{"formula": "tetragonal Ge1 Hg1 Mg1 Te4", "sg": "I-4", "xc": "r²SCAN+rVV10", "density [g/cm³]": 5.86, "energy above competing phases [meV/atom]": 31, "cohesive energy [eV/atom]": 2.70}
{"formula": "defect chalcopyrite ZnIn2Se4", "xc": "HSE", "computed least direct gap [eV]": 1.94, "computed band gap with spin-orbit coupling [eV]": 1.80, "expt.": "smallest direct gap 1.82 eV (thiogallate, 300 K, optical), band gap 1.82 eV"}